First-principles data

Calculations on InGaAl2O6 (space group R3) (external pressure of 5 GPa) with MACE-MPA-0 (machine-learned potential) yield a volume of 9.8 Å³/atom.
Calculations on CsCl-type NiMn with PBE yield a volume of 12.6 Å³/atom. Experimentally, it has a volume of 13.23 Å³/atom (diffraction).